formula	symmetry	case	method	result	experimental value
LaO2ScSe	Cmcm	+3.6% uniaxial strain along [100]	HSE06	theoretical lowest direct bandgap 3.048 eV; E_strained − E_unstrained 9.997 meV atom⁻¹; uniaxial stress σ (positive in tension) 5.104 GPa	-
C6H9N3S2	P21	-2.4% biaxial strain in the (001) plane	LDA	theoretical lowest direct bandgap 1.852 eV	-
Li2SiWO6	R3	-	HSE06	theoretical lowest direct bandgap 4.685 eV; isotropic shear modulus μ (Hill approximation) 48.47 GPa; aggregate Young's modulus Y (VRH) 126.2 GPa; c11 305.9 GPa; c12 133.0 GPa; c13 18.83 GPa	-
W2Mo2SSe7	P3m1	+1% biaxial strain in the (0001) plane	PBEsol	theoretical lowest direct bandgap 0.713 eV	-
C18H16N4O2	P-1	at 6 GPa	HSE06+D3(BJ)	theoretical lowest direct bandgap 2.344 eV	-
NO2ScSi	Imma	on the lattice of LuSiNO2	PBEsol	theoretical lowest direct bandgap 1.377 eV	-
GeSc2Te4	I-4	-	M06-2X	theoretical lowest direct bandgap 3.268 eV	-
AgCuO3Sb	Pc	at 2.5 GPa	r²SCAN50+SOC	theoretical lowest direct bandgap 5.338 eV	-
AgBiOSe	P4/nmm	-	HSE12	theoretical lowest direct bandgap 1.606 eV	-
AgCuHfRb2Te4	C222	at 4 GPa	SCAN0	theoretical lowest direct bandgap 3.022 eV	-
antipolar orthorhombic hafnia	-	-	HSE06	theoretical lowest direct bandgap 6.188 eV	HfO2 (monoclinic, P21/c): smallest direct gap 5.61 eV (powder, 300 K, diffuse reflectance)
CdMg3P3Rb	Pmm2	-	HSE06	theoretical lowest direct bandgap 2.164 eV	-
wurtzite cadmium sulphide	P63mc	-	QSGW	theoretical lowest direct bandgap 2.871 eV	band gap 2.5 eV (wurtzite)
Pb3STe2	Immm	+1.5% biaxial strain in the (010) plane	HSE06	theoretical lowest direct bandgap 0.969 eV; direction-averaged hole mass m_h (harmonic mean) 0.142 mₑ; E_strained − E_unstrained 5.294 meV atom⁻¹; average in-plane stress (tensile positive) 1.738 GPa	-
Cd4HfGeO8	C2/m	-	HLE16	theoretical lowest direct bandgap 2.284 eV	-
AsBIn2P2	I-4m2	-	HSE06	theoretical lowest direct bandgap 0.708 eV	-
Pb4Zn2Se3Te3	C2/m	-	HSE06	theoretical lowest direct bandgap 1.215 eV	-
CdMgO4Sn2	Pmm2	-	sX-LDA	theoretical lowest direct bandgap 0.542 eV; median energy of optical excitations 2.937 eV	-
Ba5As2OSe	P4/mmm	-	HSE06	theoretical lowest direct bandgap 1.256 eV; median energy of optical excitations 4.527 eV	-
RbCuSe	P63/mmc	-	HSE12	theoretical lowest direct bandgap 1.628 eV; median energy of optical excitations 6.005 eV	-
potassium azide (KN3)	R-3m	-	GW (G0W0 from HSE06)	theoretical lowest direct bandgap 7.704 eV	-
KMg4As3	R-3m	on the lattice of KMg4Sb3	HSE06	theoretical lowest direct bandgap 0.873 eV; direction-averaged hole mass m_h (harmonic mean) 0.283 mₑ	-
ordered MgSe0.125Te0.875	Pmm2	-	r²SCAN	theoretical lowest direct bandgap 2.819 eV	-
C2H8CdI2N4Se2	P21/c	-	DD-RSH-CAM	theoretical lowest direct bandgap 5.279 eV	-